Computed values

## trigonal Ba2PbMnO6 in P-3m1, spin-parallel state
SCAN0 results
net spin moment: 0.30 Bohr magnetons per atom

## CsBaH3 in Pm-3m
LAK results
hole effective mass mh* harmonically averaged over directions: 0.784 mₑ

## LiHfNO in Pmmn
TASK results
remark: doubtful
hole effective mass mh* harmonically averaged over directions: 0.417 mₑ

## Cs2NiF4 in I4/mmm
WC results
max. atomic spin moment ms: 1.610 μ_B

## orthorhombic Sc2O3 in Pbca
HSE06 results
a-axis length: 5.326 Å
unit-cell parameter b: 5.551 Å
lattice parameter c: 15.46 Å
D_calc: 4.007 g cm⁻³
mean nearest-neighbor separation: 2.060 Å
shortest bond length from O to its first coordination sphere: 2.048 Å
experimental value: Sc2O3 (cubic, Ia-3): density 3.86 g/cm³ (293 K)

## trigonal Hf3S2Te4 in P3m1
r²SCAN+rVV10 results
atomic volume: 27.9 A^3/atom

## trigonal Sn2ZrS4Te2 in P-3m1, under uniaxial strain of -1.5% in the [11-20] direction
rev-vdW-DF2 results
density of states N(E) averaged over approximately EF ± 0.2 eV: 0.410 states/eV per atom
E_strain: 1.281 meV/atom
uniaxial tensile stress (negative in compression): -0.936 GPa

## ErPt3 in Pm-3m
PET-OMat-S (machine-learned potential) results
atomic volume: 17.2 A^3/atom
experimental value: volume 16.63 Å³/atom (diffraction)

## TaPt5 in P-62m
BEEF-vdW results
formation energy from the elements: -0.45 eV/atom

## orthorhombic Cd4Zn4Se7Te in Pmm2, strained +4.5% in shear between [001] and [100]
Stillinger-Weber (force field) results
E_strain: 5.311 meV/atom
shear stress σs: 1.481 GPa

## tetragonal Cd2HgZn2Te5 in I-4m2
AM05 results
me*: 0.05 mₑ

## Ni3Sb in I4/mmm
r2SCAN results
lowest q = 0 optical phonon frequency ν_opt (minus sign if imaginary): 154.8 cm^-1

## WMo2S2Se2Te2 in P3m1, P3m1 order with 8% unlike pairs
rVV10 results
remark: doubtful: a label or description may not fit the structure that was computed
energy relative to the P3m1 ordering with 0% unlike pairs: -1.109 meV/atom

## Fe4PtPdNi2 in Cmmm, at 2.5 GPa
HSE03 results
net spin moment: 1.82 Bohr magnetons per atom

## tetragonal Pr2ZrO2 in I4/mmm
r2SCAN results
remark: doubtful: it relaxed to a cell whose proportions differ from the given one's by over 8%
density of states N(E) averaged over approximately EF ± 0.2 eV: 1.093 states/eV per atom
electron spin polarization in an energy window around EF: 80.61 %
max. atomic spin moment ms: 2.024 μ_B

## MgRuCuZn in Pmmm, +1.2% biaxial strain in the (001) plane
vdW-DF2 results
calculated band gap Eg: 0.00 eV

## monoclinic Si2CO6 in C2, +0.5% equibiaxial strain in (001)
r²SCAN+D3(BJ) results
E_strain: 0.139 meV/atom
average in-plane stress (tensile positive): 0.871 GPa

## tetragonal Y2CoNi4Si3 in P-4m2, P = 6 GPa
TASK results
net spin moment: 0.26 Bohr magnetons per atom

## cubic SrMoS3 in Pm-3m
LDA results
density of states N(E) averaged over approximately EF ± 0.2 eV: 0.536 states/eV per atom

## orthorhombic FeRhNi4 in Amm2
r2SCAN results
net spin moment: 1.12 Bohr magnetons per atom

## tetragonal Ti2Fe3Al in P4/mmm, under uniaxial strain of +1% in the [001] direction
WC results
density of states N(E) averaged over approximately EF ± 0.2 eV: 0.963 states/eV per atom
E_strain: 0.948 meV/atom
uniaxial tensile stress (negative in compression): 2.377 GPa

## AlGaS2Se in Cmc21, +1.6% biaxial strain in the (010) plane
rev-vdW-DF2 results
me*: 0.42 mₑ

## monoclinic H4NiO2Br2 in C2/m
M08-SO results
max. atomic spin moment ms: 1.695 μ_B

## tetragonal Hf3Co2Cu2 in I4/mmm, P = 3 GPa
PBEsol results
remark: doubtful: two programs disagree under PBEsol
net spin moment: 0.10 Bohr magnetons per atom

## cubic Ag3TlZrS4 in P-43m, +0.5% equibiaxial strain in (001)
PBEsol results
atomic volume: 26.1 A^3/atom

## cubic Ba2GaVO6 in Fm-3m
PET-MAD-S 1.6 (machine-learned potential) results
Voigt–Reuss–Hill shear modulus: 104.1 GPa
Hill Young's modulus EH: 259.3 GPa
stiffness matrix element C11: 264.5 GPa
stiffness matrix element C12: 122.0 GPa
stiffness matrix element C44: 134.3 GPa
isotropic Poisson ratio (VRH): 0.245

## orthorhombic MgV2O5 in Cmcm, P = 9 GPa
r2SCAN results
atomic volume: 11.7 A^3/atom

## tetragonal Fr2NaLiS2 in P-4m2
HSE06 results
calculated band gap Eg: 3.08 eV

## monoclinic In2Cu2Hf2Se5S in Pm, under uniaxial strain of -1.5% in the [100] direction
r2SCAN results
longest Cu bond length in the first coordination shell: 2.683 Å
⟨ε⊥⟩: 0.498 %

## monoclinic Ag2CuS2 in P21/c, P = 4 GPa
PBEsol results
longest Cu bond length in the first coordination shell: 2.315 Å
(V − V0)/V0: -4.905 %

## K2NiF4-type Ba2SnO4, +2% strain along [110], no Poisson relaxation
r²SCANh results
calculated band gap Eg: 4.18 eV

## orthorhombic MgScNO in Pbcm, P = 3 GPa
TASK results
me*: 0.69 mₑ